Compound & Symmetry & System & measured & Method & Remark & Highest optical phonon frequency at Γ [1/cm] \\
\hline
Br$_4$GeZn$_4$ & P$\bar{4}$3m & - & - & PET-OMat-S (machine-learned potential) & without LO-TO splitting & 198 \\
β-NOTa & P2$_1$/c & - & highest zone-centre phonon 835 cm⁻¹ (powder, Raman at ambient conditions) & DFT-LDA & without LO-TO splitting & 844 \\
TaGe & F-43m & - & - & DFT (PBEsol) & without LO-TO splitting & 244 \\
B2 ruthenium aluminide & - & -1.2% uniaxial strain along [110] & - & DFT (PBEsol) & without LO-TO splitting & 334 \\
InAl2PAs2 & Imm2 & - & - & DFT (PBE) & without LO-TO splitting & 414 \\
Li$_7$O$_6$Ti & R3 & - & - & SevenNet-0 (machine-learned potential) & without LO-TO splitting & 652 \\
rhenium ditelluride & P6$_3$/mmc & - & - & rVV10 & without LO-TO splitting & 207 \\
Si$_{13}$Sn & R3 & - & - & GFN1-xTB (tight binding) & without LO-TO splitting & 455 \\
GeIn$_2$O$_7$Si & Cm & +1.5% biaxial strain in the (100) plane, other dimensions held & - & DFT (PBE) & without LO-TO splitting & 1020 \\
diamond cubic silicon & Fd$\bar{3}$m & - & highest zone-centre phonon 520 cm⁻¹ (diamond cubic, single crystal, micro-Raman) & DFT (PBE) & without LO-TO splitting & 502 \\
BaSnTi2O6 & P4/mmm & - & - & DFT (PBE) & without LO-TO splitting & 671 \\
AgCuGaPt & Pmmm & - & - & SevenNet-l3i5 (machine-learned potential) & without LO-TO splitting & 191 \\